Simulation summary

As measured, unstrained ZnO (P63mc) has a highest zone-centre phonon of 551.7 cm⁻¹ (single crystal, 10 K, inelastic neutron scattering). We ran LDA on B1 ZnO ((001) plane strained biaxially by -0.5%) (remark: without LO-TO splitting) and found that its top zone-centre optical mode is 263 cm^-1.